Calculated properties

PtCuSn2 in P-3m1, (10-10) surface by r2SCAN → work function 4.45 eV
Li24Nb7WO32 in Cm by HSEsol → formation energy -2.51 eV per atom
La$_{5}$Ge$_{4}$ in Pnma, (001) facet by r²SCAN+rVV10 → surface energy 0.99 J/m²
Mg$_{6}$Rh in Cmcm by r2SCAN → shear modulus 26 GPa, Young's modulus 67 GPa
AgHgS in C2/m by r2SCAN → net magnetic moment 0.00 μB per atom
Fe5O7 in Cm by r²SCAN+U → formation energy -1.54 eV per atom
CaAl2O4 in P21/m, compare: mixture by PBEsol → volume in PBEsol 10.32 Å³ per atom, formation energy in PBEsol -3.123 eV per atom [experiment: CaAl2O4 (P21/c): volume = 12.73 Å³/atom (diffraction), formation enthalpy = -2326.3 kJ/mol (298.15 K)]
HgZn3Se4 in Pmn21, As on Se's site by r²SCAN+rVV10, against HSE06's band edges → defect's deepest level, from the nearer band edge 0.39 eV, defect's acceptor level, above the valence-band top 0.39 eV
MgB$_{9}$N in R$\bar{3}$m by r2SCAN → electronic permittivity by r2SCAN 6.92
antiperovskite Pr$_{3}$InN in Pm$\bar{3}$m, (110) facet by r2SCAN → work function 2.27 eV
ScTi$_{2}$Sn in Cmcm by r2SCAN → density 5.25 g/cm³, energy above competing phases -4 meV/atom, cohesive energy 4.61 eV/atom, states at Fermi level 0.63 per eV per atom
AgZn$_{2}$BO$_{4}$ in I$\bar{4}$2m, (102) facet by r2SCAN → surface energy 0.93 J/m²
Ca$_{2}$Pd$_{2}$Pb in Fdd2, nonmagnetic calculation by r2SCAN → formation energy -0.70 eV per atom
Ta$_{4}$W$_{2}$Mo$_{3}$ in I4/mmm by r2SCAN → density 15.35 g/cm³, energy above competing phases -3 meV/atom, cohesive energy 7.36 eV/atom, states at Fermi level 0.56 per eV per atom
Zr10In3Sb3 in Fmm2, (001) surface by r2SCAN → surface energy 1.60 J/m²
Ca2Nb3O8 in C2/m by r2SCAN → bulk modulus 137 GPa